Calculated properties

Within HISS, monoclinic TaW2C2 in C2/m, monoclinic is found to have a calculated energy gap of 0.00 eV. Within r2SCAN-L, orthorhombic Mg2RuIn in Imm2, orthorhombic is found to have a D(E) averaged from about 0.2 eV below to about 0.2 eV above E_F of 0.300 states/eV per atom, a mean Fermi velocity ⟨v_F⟩ of 4.495 10⁵ m/s, an isotropically averaged Drude plasma energy of 3.258 eV and a ρ_0λ averaged over transport directions of 25.58 10⁻¹⁶ Ω m². Within DFT (PBEsol), monoclinic Zr2CoNi in P21/m, monoclinic (under 12 GPa pressure) (remark: without LO-TO splitting) is found to have an ω_max(Γ) of 258 cm⁻¹. Within DFT (PBEsol), tetragonal EuAl2GaSi in I4mm, tetragonal is found to have a calculated density of 5.344 g/cm3, a ⟨d_NN⟩ of 2.641 Å, an a of 4.148 Å, a cell parameter along the c axis of 10.97 Å and a mean distance between the europium site and the 16 closest atoms of 3.309 Å. CrIr3 in Pm-3m (-1.5% biaxial strain in the (110) plane) was studied in DFT (PBEsol), where its magnetization M equals 0.29 μB per atom. In the lab, TeO2 (P41212) shows a formation enthalpy of -322.7 kJ/mol. Within r2SCAN+rVV10, orthorhombic TeO2 in Aea2, orthorhombic is found to have an enthalpy of formation of -0.86 eV atom⁻¹. Within SG4, monoclinic Cd2Ge2AsP3 in C2, monoclinic ([100] axis strained uniaxially by +2%) is found to have a volume of 22.9 Å³/atom. Within DFT (PBEsol), monoclinic YAgSe2 in P2/m, monoclinic is found to have an isotropic aggregate V_S of 1.849 km/s and a θ_D^el of 210.8 K. Within DFT-LDA, monoclinic Nb2CP2 in C2/m, monoclinic is found to have an enthalpy of formation of -0.62 eV atom⁻¹. Within DFT (PBEsol), hexagonal TaGe2 in P6222, hexagonal (under 10 GPa pressure) is found to have a lowest optical phonon frequency at Γ (imaginary shown as negative) of 81.59 cm⁻¹. rhombohedral ordered AlP0.75As0.25 in R3m, rhombohedral (under 8 GPa pressure) was studied in DFT (r2SCAN), where its a equals 3.804 Å, its cell parameter along the c axis equals 37.28 Å, its calculated density equals 2.940 g/cm3, its ⟨d_NN⟩ equals 2.318 Å, its minimum distance from As to its nearest neighbors equals 2.359 Å and its largest As–ligand distance in the first coordination shell equals 2.385 Å. Within DFT (PBEsol), PbCd3S4 in Cm is found to have an electron effective mass of 0.37 mₑ. tetragonal IrPt4 in I4/m, tetragonal was studied in DFT (PBEsol), where its D(E) averaged from about 0.4 eV below to about 0.4 eV above E_F equals 1.379 states/eV per atom. Within SCAN+rVV10, hexagonal HfNi6Sn in P-6m2, hexagonal is found to have a volume of 12.3 Å³/atom. cubic TaIrCo4 in F-43m, cubic was studied in DFT (PBEsol), where its magnetization M equals 0.87 μB per atom. Within rVV10, orthorhombic ZnBiI in Cmcm, orthorhombic is found to have a volume of 36.9 Å³/atom. Within DFT (r2SCAN), monoclinic Ti5Te in C2/m, monoclinic (remark: without LO-TO splitting) is found to have an ω_max(Γ) of 274 cm⁻¹. Within DFT (PBEsol), trigonal VWP2 in P-3m1, trigonal (remark: without LO-TO splitting) is found to have an ω_max(Γ) of 454 cm⁻¹. Within RPA@r2SCAN, monoclinic Mo3Ni2 in C2/m, monoclinic (remark: doubtful: it includes the strain energy of another functional's geometry) is found to have an enthalpy of formation of 0.02 eV atom⁻¹. defect chalcopyrite HgAl2Te4 was studied in DFT (PBEsol), where its bulk modulus B_0 equals 30 GPa. Within DFT (r2SCAN), zinc-blende CdTe in F-43m (+4.5% uniaxial strain along [110], other dimensions held) is found to have a lowest optical phonon frequency at Γ (imaginary shown as negative) of 121.3 cm⁻¹. trigonal TlGeGaF6 in P3, trigonal (with the lattice vectors of TlSnGaF6) was studied in DFT (PBEsol), where its ⟨d_NN⟩ equals 2.014 Å and its mean distance between the germanium site and the 3 closest atoms equals 2.070 Å. Within DFT (r2SCAN), YWO4 in C2/c is found to have a volume of 12.1 Å³/atom. Experiment gives MoGe2 (Pnma) a volume of 15.65 Å³/atom (diffraction). orthorhombic MoGe2 in Fddd, orthorhombic was studied in DFT (PBEsol) (remark: doubtful: it relaxed to a cell whose proportions differ from the given one's by over 8%), where its volume equals 14.9 Å³/atom. trigonal Ta5V in P-3m1, trigonal was studied in SevenNet-0 (machine-learned potential), where its lowest optical phonon frequency at Γ (imaginary shown as negative) equals 62.24 cm⁻¹. Within DFT (PBEsol), monoclinic MgCd2HgS4 in Pm, monoclinic (uniaxial strain ∥ [001]: +2.4%, transverse dimensions constant) is found to have a ΔE vs. the undeformed cell of 3.520 meV per atom and a σ (uniaxial, tension positive) of 1.923 GPa. Within DFT (r2SCAN), cubic HfTiMoPd in F-43m, cubic is found to have an electron-phonon coupling strength λ of 0.124 and an electron MFP at 300 K of 16.53 nm. Within hybrid DFT (HSE06), trigonal ordered Sn0.5Ge0.5 in P-3m1, trigonal (under 4 GPa pressure) is found to have a volume of 27.1 Å³/atom. orthorhombic La2TaNb3Ru4 in C222, orthorhombic was studied in DFT (r2SCAN) (remark: without LO-TO splitting), where its ω_max(Γ) equals 254 cm⁻¹. orthorhombic In4BSb5 in Imm2, orthorhombic (ε_biax = -0.5% in the (001) plane) was studied in DFT (r2SCAN), where its lowest optical phonon frequency at Γ (imaginary shown as negative) equals 35.33 cm⁻¹. tetragonal HfAg2Au in I4/mmm, tetragonal was studied in DFT (PBEsol) (remark: without LO-TO splitting), where its ω_max(Γ) equals 169 cm⁻¹. Within SCAN, orthorhombic In3AlAs3Sb in Pmm2, orthorhombic (remark: doubtful: it includes the strain energy of another functional's geometry) is found to have an enthalpy of formation of -0.31 eV atom⁻¹.